{"formula": "NiO7P2Sr", "sg": "P21/c, No. 14", "xc": "r²SCAN+U", "volume [Å³ per atom]": 12.6, "experimental value": "volume 12.49 Å³/atom (diffraction)"}
{"formula": "AgB3La2Na2O9", "sg": "Ima2, No. 46", "xc": "r2SCAN", "shear modulus [GPa]": 36, "Young's modulus [GPa]": 94}